Computed values

| Crystal | Space group | System | Theory | Remark | V/N [Å³/atom] | experiment |
|---|---|---|---|---|---|---|
| CaAl2Si2-type BaCd2As2 | P-3m1, #164 | pressure: 1 GPa | LAK | - | 28.7 | - |
| trigonal Zr3SSeTe4 | P3m1, #156 | - | r²SCAN+rVV10 | - | 28.7 | - |
| monoclinic nickel metavanadate (NiV2O6) | C2/m, #12 | - | r2SCAN meta-GGA | doubtful: it relaxed to a cell whose proportions differ from the given one's by over 8% | 12.8 | NiV2O6 (P-1): volume 10.88 Å³/atom (diffraction) |
| orthorhombic Sc2SSe2 | Immm, #71 | (001)-plane biaxial strain: +1.5% | MS0 | - | 24.2 | - |
| TaRu3Ga2 | P4/mmm | - | HSE06 hybrid DFT | - | 14.2 | - |
| trigonal K2InScS4 | P-3m1, #164 | - | HSE06 hybrid DFT | - | 23.5 | - |
| CdHg2ZnTe4 | Cm | - | Stillinger-Weber (force field) | - | 32.4 | - |
| Ta2NbWSe6 | R3 | - | HSE06 hybrid DFT | - | 19.9 | - |
| orthorhombic ZrGaInAl | Pmmm, #47 | - | PET-MAD-S 1.6 (machine-learned potential) | doubtful: it relaxed to a cell whose proportions differ from the given one's by over 8% | 18.8 | - |
| tetragonal Ti4TaCo3 | P4/mmm, #123 | - | DFT (PBEsol) | - | 13.7 | - |
| Cd3Hg3Se2Te4 | C222 | - | Stillinger-Weber (force field) | - | 31.8 | - |
| rhombohedral NiAgAl2 | R3m, #160 | - | DFT-LDA | - | 14.1 | - |